Simulation summary

zinc-blende aluminium nitride, +1% [001] uniaxial strain
functional: DFT-PBE
volume: 10.7 Å³/atom
experimental value: unstrained AlN (P63mc): volume 10.43 Å³/atom (diffraction)

A-lanthanum(III) oxide, +0.75% [11̄00] uniaxial strain
functional: DFT (LDA)
volume: 15.8 Å³/atom
experimental value: unstrained La2O3 (Ia-3): volume 18.62 Å³/atom (diffraction)

niningerite (magnesium monosulfide), ε_biax = +2% in the (001) plane
functional: PET-OMAD-S (machine-learned potential)
volume: 17.9 Å³/atom
experimental value: unstrained MgS (Fm-3m): volume 17.61 Å³/atom (diffraction)

Cd6 S1 Se2 Te3 (P3m1)
functional: PET-OMat-S (machine-learned potential)
volume: 32.4 Å³/atom

copper(I) aluminate (P4/mmm)
functional: PBE+D3(BJ)
volume: 10.5 Å³/atom
experimental value: CuAlO2 (R-3m): volume 10.04 Å³/atom (diffraction)

Pb1 Te3 Ti1 (R3m)
functional: rev-vdW-DF2
volume: 30.2 Å³/atom

Ge1 O4 Ti1 (P6₃)
functional: rigid-ion Morse (force field)
remark: doubtful
volume: 22.0 Å³/atom

ordered Hf₀.₅Zr₀.₅O₂ (P2₁), ε_biax = +1.5% in the (010) plane
functional: DFT-PBEsol
volume: 11.3 Å³/atom

calcite calcium carbonate, under 2 GPa pressure
functional: DFT-r2SCAN
volume: 12.0 Å³/atom
experimental value: CaCO3 (R-3c) at ambient pressure: volume 12.27 Å³/atom (diffraction)

cubic potassium iodoplatinate
functional: PET-OMat-S (machine-learned potential)
volume: 41.2 Å³/atom
experimental value: K2PtI6 (P4/mnc): volume 37.90 Å³/atom (diffraction)

Ag1 Al1 Cl1 N1 (R3m)
functional: vdW-DF-cx
volume: 19.5 Å³/atom

Ge2 O6 Sb1 V1 (Amm2)
functional: PET-OMat-S (machine-learned potential)
volume: 17.0 Å³/atom

N6 W5 Zr1 (C2/m)
functional: DFT-PBE
volume: 11.1 Å³/atom

Fe1 Ni6 Pt1 (Fm3̄m), ε_biax = +2% in the (111) plane
functional: DFT-PBE
volume: 12.0 Å³/atom

Ag1 Cu2 F7 Ni1 (P1̄)
functional: PBE+U
volume: 12.9 Å³/atom

rutile GeO2 (P42/mnm)
functional: PBE+D3(BJ)
volume: 9.6 Å³/atom
experimental value: volume 9.26 Å³/atom (diffraction)

tantalum monoarsenide (Fm3̄m)
functional: DFT-PBE
volume: 18.3 Å³/atom

C1 Ge3 Sn4 (P4̄3m)
functional: PET-MAD-S 1.6 (machine-learned potential)
volume: 25.1 Å³/atom

fcc lanthanum metal
functional: DFT-PBEsol
volume: 33.5 Å³/atom
experimental value: volume 37.03 Å³/atom (diffraction)

GeHfO4 (Cmmm)
functional: DFT-PBE
volume: 11.3 Å³/atom
experimental value: GeHfO4 (I41/a): volume 10.34 Å³/atom (diffraction)

O5 Sb1 Ta1 (I4mm), under 20 GPa pressure
functional: DFT-PBE
volume: 15.9 Å³/atom

Ca2 O6 Sc1 V1 (I4/m), ε_biax = -1% in the (001) plane
functional: SevenNet-0 (machine-learned potential)
volume: 11.7 Å³/atom

ordered AlAs₀.₂₅Sb₀.₇₅ (Cm)
functional: DFT-PBE
volume: 28.8 Å³/atom

Al5 B1 N3 P3 (Cm), under 12 GPa pressure
functional: DFT (LDA)
volume: 11.7 Å³/atom

O8 Si1 Ti1 Zr2 (Cmmm), -1% [100] uniaxial strain
functional: rigid-ion Morse (force field)
volume: 11.0 Å³/atom

α-elemental tin
functional: DFT-r2SCAN
volume: 35.4 Å³/atom
experimental value: volume 34.19 Å³/atom (diffraction)

Bi1 S1 Sb1 Te2 (Pm), ε_biax = +1.5% in the (001) plane
functional: DFT-PBEsol
volume: 30.9 Å³/atom

MnSe (R-3m), at 4 GPa
functional: BLYP
volume: 19.7 Å³/atom
experimental value: MnSe (P63mc) at ambient pressure: volume 24.70 Å³/atom (diffraction)

Co2FeSi (Fm-3m)
functional: MACE-MPA-0 (machine-learned potential)
volume: 11.1 Å³/atom

N2 Ta1 V1 (P3m1)
functional: DFT-r2SCAN
volume: 11.4 Å³/atom

Ag1 Au3 O2 (R3̄m), ε_biax = +0.75% in the (0001) plane
functional: revPBE
volume: 18.9 Å³/atom

Al1 In1 O3 (P6₃/mmc)
functional: DFT (LDA)
volume: 10.6 Å³/atom